DFT results

r2SCAN+U run on Ba3Zr2MoO9 (space group C2/m, #12) finished: mean atomic volume = 14.5 Å3/atom
r2SCAN+U run on ScCrO3 (space group Pnma) finished: mean atomic volume = 10.0 Å3/atom
r²SCAN run on Dy2OS2 (space group P2_1/c, #14) finished: mean atomic volume = 19.2 Å3/atom; vs experiment: volume 19.29 Å³/atom (diffraction)
r²SCAN run on NaAl(PO4)F (space group C2/c, #15) finished: mean atomic volume = 10.2 Å3/atom; vs experiment: volume 10.22 Å³/atom (diffraction)
r2SCAN+U run on Sr5Cr5O14 (space group R-3m, #166) finished: mean atomic volume = 12.6 Å3/atom
r²SCAN run on Y3O3S (space group R-3, #148) finished: mean atomic volume = 17.3 Å3/atom
r²SCAN run on ZnBeSe2 (space group Pmn2_1, #31) finished: mean atomic volume = 19.8 Å3/atom
r²SCAN run on MgSn(SO4)2 (space group C2/m, #12) finished: mean atomic volume = 13.1 Å3/atom
r²SCAN run on CuU3O10 (space group P-1, #2) finished: mean atomic volume = 14.7 Å3/atom
r²SCAN run on CaLa2S2F4 (space group I4/mmm, #139) finished: mean atomic volume = 17.2 Å3/atom
r²SCAN run on LiAuF6 (space group R-3, #148) finished: mean atomic volume = 12.1 Å3/atom
r2SCAN+U run on MnZr(AsO4)2 (space group I-4m2, #119) finished: mean atomic volume = 11.8 Å3/atom
r²SCAN run on Ba3Ta2O8 (space group R-3m) finished: mean atomic volume = 17.5 Å3/atom
r²SCAN run on Li5SbO5 (space group C2/m) finished: mean atomic volume = 9.7 Å3/atom; vs experiment: volume 9.64 Å³/atom (diffraction)
r²SCAN run on LiGdO2 (space group Pnma) finished: mean atomic volume = 12.9 Å3/atom
r²SCAN run on Sr2TiIrO6 (space group C2/m, #12) finished: mean atomic volume = 12.1 Å3/atom
r²SCAN run on Yb2Ti2O7 (space group Fd-3m) finished: mean atomic volume = 11.4 Å3/atom; vs experiment: volume 11.68 Å³/atom (diffraction)
r²SCAN run on BaNd2ZnS5 (space group I4/mcm, #140) finished: mean atomic volume = 23.6 Å3/atom; vs experiment: volume 23.24 Å³/atom (diffraction)
r2SCAN+rVV10 run on Ta2PdSe2S4 (space group C2/m, #12) finished: mean atomic volume = 20.4 Å3/atom
r2SCAN+U run on SrV7O12 (space group C2/m, #12) finished: mean atomic volume = 10.4 Å3/atom
r²SCAN run on Na2ZnGeO4 (space group Pc, #7) finished: mean atomic volume = 13.2 Å3/atom; vs experiment: volume 13.26 Å³/atom (diffraction)
r²SCAN run on PrLuO3 (space group Pnma, #62) finished: mean atomic volume = 14.4 Å3/atom
r²SCAN run on Cu3PSe4 (space group I-42m, #121) finished: mean atomic volume = 20.4 Å3/atom; vs experiment: Cu3PSe4 (Pmn21): volume 20.39 Å³/atom (diffraction)
r²SCAN run on LuCuO3 (space group Pnma, #62) finished: mean atomic volume = 10.8 Å3/atom